Computed values

formula	space group	system	functional	remark	result	experimental value
rhombohedral Ir3 Se4	R$\bar{3}$m	-	vdW-DF-cx	-	density of states within about 0.2 eV of the Fermi level 0.773 states/eV per atom	-
orthorhombic Co1 Ir2 Mo1	Ama2	+2% uniaxial strain parallel to [100]	DFT (PBEsol)	-	density of states within about 0.2 eV of the Fermi level 0.766 states/eV per atom; spin polarisation near the Fermi level 3.39 %; largest spin moment on one atom 0.392 μB; energy relative to the unstrained cell 8.256 meV/atom; uniaxial stress, positive in tension 9.736 GPa	-
tetragonal Ga5 N4 P1	I$\bar{4}$m2	+1% biaxial strain parallel to (001)	SG4	-	density of states within about 0.2 eV of the Fermi level 0.048 states/eV per atom; energy relative to the unstrained cell 1.369 meV/atom; mean in-plane stress, positive in tension 1.895 GPa	-
B2 TiAu	Pm-3m	at 7.5 GPa	DFT-LDA	-	density of states within about 0.2 eV of the Fermi level 1.603 states/eV per atom; mean Fermi velocity 2.912 10⁵ m/s; largest spin moment on one atom 0.000 μB	TiAu (orthorhombic Pmma) at ambient pressure: ordered moment 0.15 μB (for Ti, neutron diffraction)
TaS2	R-3m	-	r2SCAN+D3(BJ)	-	density of states within about 0.2 eV of the Fermi level 0.507 states/eV per atom	-
NbSn2S4Se2	P3m1	on the lattice of NbMo2S4Se2	LAK	-	density of states within about 0.2 eV of the Fermi level 0.288 states/eV per atom	-
Fe3PtNi2	P3m1	on the lattice of Ru3PtNi2	HISS	-	density of states within about 0.2 eV of the Fermi level 0.334 states/eV per atom; spin polarisation near the Fermi level -28.22 %; largest spin moment on one atom 3.296 μB	-
tetragonal Al4 In1 N2 P3	I$\bar{4}$m2	-	r2SCAN+D4	-	density of states within about 0.2 eV of the Fermi level 0.063 states/eV per atom	-
rhombohedral In4 Ni2 Pt1	R$\bar{3}$m	+3% [0001] uniaxial strain, lateral dimensions fixed	mBEEF	-	density of states within about 0.2 eV of the Fermi level 0.527 states/eV per atom	-
monoclinic Co1 P2 Pd1 Zr4	Pm	-	DFT (PBEsol)	-	density of states within about 0.2 eV of the Fermi level 0.705 states/eV per atom	-
tetragonal Cr4 Ta1 W4	I4/mmm	at p = 3 GPa	DFT (PBEsol)	-	density of states within about 0.2 eV of the Fermi level 0.553 states/eV per atom	-
orthorhombic Au4 Ga1 Y1	Cmmm	keeping the YCu$_{4}$Ga lattice	DFT (PBEsol)	-	density of states within about 0.2 eV of the Fermi level 0.448 states/eV per atom; shear modulus (Hill average) 111.9 GPa; Young's modulus (Hill average) 308.8 GPa; Poisson's ratio (Hill average) 0.380; longitudinal speed of sound in a polycrystal 5.699 km/s; transverse speed of sound in a polycrystal 2.510 km/s	-
orthorhombic Al4 Co3 Pt1	Pmmm	-	DFT-LDA	-	density of states within about 0.2 eV of the Fermi level 0.453 states/eV per atom	-
trigonal Al2 Mo1 Ti3	P$\bar{3}$m1	+1.5% [0001] uniaxial strain, lateral dimensions fixed	DFT (PBEsol)	doubtful: the average over energy may be far from the value at the Fermi level itself, and can even change the other way	density of states within about 0.2 eV of the Fermi level 0.463 states/eV per atom	-
L10 VRh	-	+1% uniaxial strain parallel to [100]	r2SCAN meta-GGA	-	density of states within about 0.2 eV of the Fermi level 1.055 states/eV per atom; mean Fermi velocity 4.450 10⁵ m/s; energy relative to the unstrained cell 1.246 meV/atom; uniaxial stress, positive in tension 3.223 GPa	-
orthorhombic Au1 Nb6 V1	Amm2	-	DFT (PBEsol)	-	density of states within about 0.2 eV of the Fermi level 0.868 states/eV per atom	-
tetragonal Ag1 In4 Ni1	P4/mmm	+1% biaxial strain parallel to (001)	r2SCAN-L	-	density of states within about 0.2 eV of the Fermi level 0.416 states/eV per atom	-
monoclinic S3 Te1 Zr5	Cm	-	SCAN	-	density of states within about 0.2 eV of the Fermi level 0.617 states/eV per atom	-
SrZn5Bi4	P-3m1	-	HSE06 hybrid DFT	-	density of states within about 0.2 eV of the Fermi level 0.183 states/eV per atom	-
monoclinic Mn1 Nb1 S4	P2/m	keeping the NbWS$_{4}$ lattice	rev-vdW-DF2	-	density of states within about 0.2 eV of the Fermi level 0.437 states/eV per atom; spin polarisation near the Fermi level -61.12 %; largest spin moment on one atom 2.188 μB	-
tetragonal Ag6 Cd1 Ga1	P4/mmm	keeping the Ag$_{6}$ZnGa lattice	vdW-DF3-opt2	-	density of states within about 0.2 eV of the Fermi level 0.311 states/eV per atom	-
orthorhombic Ge4 Nb1 Ti2 Zr3	Amm2	+1.6% biaxial strain parallel to (100)	WC	-	density of states within about 0.2 eV of the Fermi level 0.838 states/eV per atom	-
trigonal Cr1 Mo2 N4 Ta1	P$\bar{3}$m1	keeping the Mo$_{2}$CrRuN$_{4}$ lattice	r2SCAN+rVV10	-	density of states within about 0.2 eV of the Fermi level 0.432 states/eV per atom	-
orthorhombic Cd1 Pb1 Sn1 Te3	Imm2	-	HSE06 hybrid DFT	-	density of states within about 0.2 eV of the Fermi level 0.055 states/eV per atom	-